Computed values

rev-vdW-DF2 gives wolframite NiWO₄ an E_form of -1.81 eV per atom. In the lab, NiWO4 (P2/c) shows a formation enthalpy of -270.9 kcal/mol (298 K).

r2SCAN+D4 predicts that AgInTe2 (I-42d) has an E_form of -0.35 eV per atom. Experiment gives AgInTe2 (I-42d) a formation enthalpy of -115 kJ/mol, or -0.298 eV per atom (at 298 K, by electromotive force measurements).

optB88-vdW gives brannerite-type MgV₂O₆ an E_form of -2.70 eV per atom. In experiments on it, the formation enthalpy is -526.19 kcal/mol, or -2.5353 eV/atom (298 K).

PBE0 predicts that tetragonal Ru₂Ge₃ has an E_form of -0.52 eV per atom.

vdW-DF-cx gives ZnAs2 (P21/c) an E_form of -0.10 eV per atom. Experiment gives it a formation enthalpy of -7.6 kcal/mol (298 K).

PET-MAD (a learned potential that was trained on r2SCAN), at its own relaxed structure and not DFT's gives hexagonal WC (P-6m2) an E_form of -0.18 eV per atom. Measurements on WC (P-6m2) find a formation enthalpy of -41 kJ/mol (simple hexagonal metal sublattice, 298 K).

r2SCAN+rVV10, corrected for spin-orbit coupling gives hexagonal LiIO₃ (No. 173) an E_form of -1.04 eV per atom. Experimentally, LiIO3 (P63) has a formation enthalpy of -503 kJ/mol (298 K).

r2SCAN, corrected for spin-orbit coupling predicts that lillianite (Pb₃Bi₂S₆) has an E_form of -0.42 eV per atom.

HSE06, corrected for spin-orbit coupling gives rhombohedral BiI3 (R-3) an E_form of -0.44 eV per atom. In the lab, it shows a formation enthalpy of -36 kcal/mol (AsI3 type, 298 K).

vdW-DF-cx predicts that LiZnN (F-43m) has an E_form of -0.35 eV per atom. Experiment gives it a formation enthalpy of -137 kJ/mol (powder, high-temperature oxide melt drop solution calorimetry).

optB86b-vdW predicts that monoclinic Rb₄Ge(P₂S₆)₂ (No. 15) has an E_form of -0.72 eV per atom.

RPA predicts that Cu3Au-type PtCu₃ (r²SCAN-relaxed geometry) has an E_form of -0.17 eV per atom. Experimentally, it has a formation enthalpy of -43.19 kJ/mol (powder, direct synthesis calorimetry).

LAK predicts that rutile GeO₂ (No. 136) has an E_form of -1.82 eV per atom. In the lab, it shows a formation enthalpy of -580.1 kJ/mol (298.15 K).

revPBE predicts that monoclinic CrF₂ (No. 14) has an E_form of -2.18 eV per atom. When it is measured, the formation enthalpy is -778 kJ/mol, or -2.688 eV/atom (298 K).

vdW-DF-cx gives HgIn₂S₄ thiospinel an E_form of -0.51 eV per atom.

BLYP predicts that orthorhombic Rb₂AgVS₄ (No. 70) has an E_form of -1.08 eV per atom.

PBE0 predicts that orthorhombic CrC₆O₆ (No. 62) has an E_form of -0.70 eV per atom.

B3LYP gives cubic KTaO₃ an E_form of -2.92 eV per atom. Experiment gives KTaO3 (Pm-3m) a formation enthalpy of -1408 kJ/mol (perovskite, powder, calorimetry).

HSE06+D3 gives rhombohedral SbI3 (R-3) an E_form of -0.33 eV per atom. In the lab, it shows a formation enthalpy of -100.4 kJ/mol (hexagonal, 298 K).

r2SCAN+D3 predicts that hexagonal AlTi₄N₃ (No. 194) has an E_form of -1.69 eV per atom.

r2SCAN0 gives γ-Ge₃N₄ (No. 227) an E_form of -0.07 eV per atom. Experimentally, Ge3N4 (phase not stated) has a formation enthalpy of -0.0935 eV/atom (298 K).

r2SCAN+rVV10 predicts that Magnéli phase V5O9 (P-1) has an E_form of -2.72 eV per atom. Experiment gives it a formation enthalpy of -3393 kJ/mol (powder, 298.15 K, combustion calorimetry).

revTPSS gives orthorhombic CaBi₂ (No. 63) an E_form of -0.62 eV per atom.

r2SCAN+D3 predicts that rhombohedral Zn₂In₂S₅ (No. 160) has an E_form of -0.79 eV per atom.

r2SCAN+D4 predicts that θ-Fe4Al13 (C2/m) has an E_form of -0.23 eV per atom.

HSEsol gives hexagonal Na₃Sb an E_form of -0.51 eV per atom. As measured, it has a formation enthalpy of -197.5 kJ/mol (298 K).

HSEsol gives CaMn₂O₄ marokite an E_form of -2.41 eV per atom.

r²SCAN predicts that orthorhombic CoGa₂O₄ (No. 74) has an E_form of -1.81 eV per atom.

PET-OMat (a learned potential that was trained on PBE), at its own relaxed structure and not DFT's gives B20 PtAl (P213) an E_form of -1.05 eV per atom. Experimentally, it has a formation enthalpy of -199.9 kJ/mol (quoted from the de Boer and Pretorius compilations).

rev-vdW-DF2 gives gamma-Sn₃N₄ an E_form of 0.09 eV per atom.

vdW-DF3-opt2 gives helvite (Be₃Mn₄Si₃O₁₂S) an E_form of -2.38 eV per atom.

HSE06+D3 gives hexagonal Ti₅Ge₃ (No. 193) an E_form of -0.85 eV per atom. Experimentally, it has a formation enthalpy of -558.4 kJ/mol, or -0.7234 eV/atom (powder, 298 K, Knudsen effusion mass spectrometry).